Computed values

Q: What does DFT-LDA give for dolomite-type BaB2TiO6 (uniaxial [0001] strain of +3%)?
A: The average high-frequency dielectric constant is 4.128, the long-wavelength index of refraction (isotropic average) is 2.032 and the birefringence (n_e − n_o) is -0.241.

Task: estimate the DFT-LDA result for PbAl2S4 (No. 66) (remark: doubtful).
Answer: orientationally averaged effective hole mass (harmonic average) 0.728 m0

Q: What does DFT (PBE) give for Ge2STe (Cm) (+2.4% uniaxial strain along [100])?
A: The computed minimum direct band gap is 0.774 eV.

Task: estimate the PET-OMAD-S (machine-learned potential) result for Ge4S2SeTe (No. 8) (uniaxial [001] strain of +1.5%).
Answer: volume 22.2 Å³/atom

Task: estimate the DFT (PBE) result for AlBNP (P3m1) (-2% biaxial strain in the (0001) plane).
Answer: average electron effective mass 0.42 m0

Q: What does LAK give for ordered Ga0.5Al0.5As (No. 156) (under 0.5 GPa)?
A: The computed minimum direct band gap is 1.446 eV.

Q: What does DFT (PBEsol) give for Li4InVO6 (Cm) (-0.5% biaxial strain in the (001) plane)?
A: The volume is 11.5 Å³/atom.

In experiments on unstrained Ga2O3 (C2/m), the volume is 10.44 Å³/atom (273 K, diffraction).
Q: What does GFN1-xTB (tight binding) give for β-gallium sesquioxide ((001)-plane biaxial strain: -1.2%)?
A: The volume is 11.0 Å³/atom.

Task: estimate the PBE+D3(BJ) result for Hf2S2SeTe (No. 6) (uniaxial [010] strain of -1%).
Answer: energy relative to the unstrained structure 0.813 meV per atom and applied uniaxial stress (σ > 0 for tension) -0.982 GPa

Task: estimate the SCAN result for YFeO3 (P63/mmc) (+4.5% biaxial strain in the (0001) plane, other dimensions held) (remark: not the ground state).
Answer: maximum local spin moment 4.122 μ_B

Task: estimate the rVV10 result for BaAlSiH (No. 156).
Answer: heat of formation -0.49 eV atom⁻¹

Task: estimate the DFT-LDA result for alpha-cristobalite silicon(IV) oxide (No. 92) (under biaxial strain of +3% in the (110) plane, other dimensions fixed).
Answer: average nearest-neighbour interatomic distance 1.609 Å, minimum distance from O to its nearest neighbors 1.609 Å and longest O bond length in the first coordination shell 1.609 Å